PBE+D3(BJ) gives a 2D sheet of TiSn2Se6 [R-3, rhombohedral] (1 layer) a calculated Eg of 0.0 eV. DFT (PBEsol) gives Cd2Mg2S3Te [Pm, monoclinic] a calculated Eg of 1.1 eV. In experiments on bulk Be (P63/mmc), the band gap is 0 eV (a metal, no gap). DFT (r2SCAN) gives the (11-20) surface of Be (beryllium) [P6_3/mmc, hexagonal] (10.2 Å film) a calculated Eg of 0.0 eV. As measured, PbS0.5Se0.5 (alloy, Fm-3m) has a band gap of 0.33 eV (300 K). DFT (PBE) predicts that Pb2SSe [R-3m, rhombohedral] has a calculated Eg of 0.5 eV. When bulk SiO2 (P42/mnm) is measured, the optical gap is 8.75 eV (single crystal, 290 K, optical absorption threshold). GLLB-SC gives the (001) surface of stishovite (SiO2) [P42/mnm] (6.7 Å film) a calculated Eg of 5.7 eV. DFT (PBEsol) gives the (11-20) surface of CaZnO2 [R-3m] (6.4 Å film) a calculated Eg of 1.5 eV. Measurements on bulk Ga2O3 (β, C2/m) find an optical gap of 4.7 eV (single crystal, (100) face, UV transmission). PBE0@PBE predicts that the (100) surface of beta-gallium sesquioxide (17.9 Å film) has a calculated Eg of 4.7 eV. When bulk BaNi2As2 (C2/m) is measured, the band gap is 0 eV (a metal, no gap). DFT (PBEsol) gives the (001) surface of BaNi2As2 [C2/m] (3.9 Å film) a calculated Eg of 0.0 eV. DFT (PBEsol) predicts that the (11-20) surface of TiNbCN [P3m1, trigonal] (7.4 Å film) has a calculated Eg of 0.0 eV. DFT (r2SCAN) gives a 2D sheet of WSeS (tungsten sulfide selenide) a calculated Eg of 1.8 eV. Measurements on MoSSe (Janus 1H monolayer, P3m1) find an optical gap of 1.75 eV (monolayer, 77 K, photoluminescence). PBE+rVV10L gives MoSSe [Pm, monoclinic] a calculated Eg of 0.7 eV. DFT (PBE) predicts that Li2TaNbO6 [R-3] has a calculated Eg of 2.8 eV. DFT (LDA) predicts that a 2D sheet of Fe2AsI [P4mm, tetragonal] (4 layers) has a calculated Eg of 0.0 eV. DFT (r2SCAN) predicts that a (001)-oriented film of NiS (nickel sulphide) (about 14 Å thick, with Se for the outermost S) has a calculated Eg of 0.0 eV. DFT (PBE) gives In2Ga3AlAs3P3 [P1] a calculated Eg of 0.7 eV. PBE0@PBE predicts that the (100) surface of HfGeO4 (hafnium germanate) [Cmmm, orthorhombic] (9.7 Å film) has a calculated Eg of 3.3 eV.